DFT results

At the r2SCAN+SOC level, Al6AgCoRu2 (space group #38) (5 GPa) shows a calculated band gap of 0.0 eV.

At the optB88-vdW level, Y2Zr2BiSb (space group I4mm) shows a calculated band gap of 0.0 eV.

At the DFT (r2SCAN) level, LaMg4Ba3 (space group #123) shows a calculated band gap of 0.0 eV.

According to DFT (r2SCAN), Sn5Se7 (space group #12) has a calculated band gap of 0.0 eV.

At the TASK level, Ga2MnMgCa (space group #123) shows a calculated band gap of 0.0 eV.

At the DFT (LDA) level, CuNiO6 (space group #148) shows a calculated band gap of 0.0 eV.

According to DFT (LDA), L12 Fe3Ge (+1% axial strain in the [001] direction) has a calculated band gap of 0.0 eV.

According to hybrid DFT (HSE06), HfCu2Cs2Te4 (space group #21) has a calculated band gap of 1.8 eV.

According to hybrid DFT (HSE06), HfSnPt2S8 (space group C2/c) has a calculated band gap of 1.7 eV.

According to AM05, MgMo5S8 (space group F-43m) (on the lattice of MgMo5Se8) has a calculated band gap of 0.0 eV.

At the hybrid DFT (HSE06) level, Bi3As5Te6 (space group #6) (-2% (001) biaxial strain) shows a calculated band gap of 0.0 eV.

At the hybrid DFT (HSE06) level, MnSnS4 (space group P2/m) (spins alternating (010) planes) shows a calculated band gap of 0.7 eV.

According to hybrid DFT (HSE06), Al2MgTe4 (space group #40) has a calculated band gap of 1.7 eV.

At the HISS level, Kr (space group Fm-3m) shows a calculated band gap of 9.3 eV. Experimentally, Kr (solid, Fm-3m) has a band gap of 11.6 eV (single crystal).

According to hybrid DFT (HSE06), Zn3N2 (space group #139) (at the lattice parameters of Mn3N2) has a calculated band gap of 0.0 eV. When Zn3N2 (cubic anti-bixbyite, Ia-3) is measured, the band gap is 1.2 eV (film, optical transmittance and reflectance).

According to DFT (r2SCAN), Fe6GaCd (space group P4/mmm) (on the lattice of Fe6GaIn) has a calculated band gap of 0.0 eV.

At the HSE06@PBE level, SnZnO3 (space group #155) shows a calculated band gap of 3.0 eV. Experiment gives SnZnO3 (phase not stated) a band gap of 3.5 eV (1e+20 carriers per cm³).

According to DFT (LDA), WIr2Co (space group Ama2) has a calculated band gap of 0.0 eV.

At the DFT (PBEsol) level, CoCe2Ge (space group #11) shows a calculated band gap of 0.0 eV.

At the PBEsol+DMFT level, Au2V (space group #63) (+3.6% (010) biaxial strain, out-of-plane dimension fixed) shows a calculated band gap of 0.0 eV.

At the DFT (LDA) level, Sc4AuAg2Al (space group R-3m) shows a calculated band gap of 0.0 eV.

At the HSE03 level, Mg2Pd6B (space group Fm-3m) shows a calculated band gap of 0.0 eV.

According to M06-SX, Zn5MgSe2Te4 (space group #156) (+1.5% axial strain in the [1-100] direction) has a calculated band gap of 1.7 eV.

At the PBEsol+SOC level, Ir2ScHf (space group #225) shows a calculated band gap of 0.0 eV.

At the DSH level, Sn3SbO4F3 (space group #146) (at the lattice parameters of Sn3AsO4F3) shows a calculated band gap of 4.6 eV.

At the HSE06+D3(BJ) level, P4S9 (space group #14) (-2% axial strain in the [100] direction) shows a calculated band gap of 3.4 eV.

According to hybrid DFT (HSE06), AlLaSrO4 (space group #107) has a calculated band gap of 4.6 eV.

According to HISS+SOC, ordered Ta0.5Nb0.5S2 (space group #160) has a calculated band gap of 0.0 eV.

According to HISS, Zr4B2SbS (space group #187) has a calculated band gap of 0.0 eV.

At the hybrid DFT (HSE06) level, GaZnAg2Y4 (space group #166) (under +2.25% shear between [1-100] and [11-20]) shows a calculated band gap of 0.0 eV.

According to HSEsol, chalcopyrite ZnSiAs2 (space group I-42d) (-3.6% biaxial strain in the (110) plane, other dimensions held) has a calculated band gap of 1.3 eV. Experimentally, unstrained ZnSiAs2 (chalcopyrite, I-42d) has a band gap of 1.7 eV (298 K).

According to r2SCAN+SOC, MoSrS3 (space group #221) (4.5 GPa) has a calculated band gap of 0.0 eV.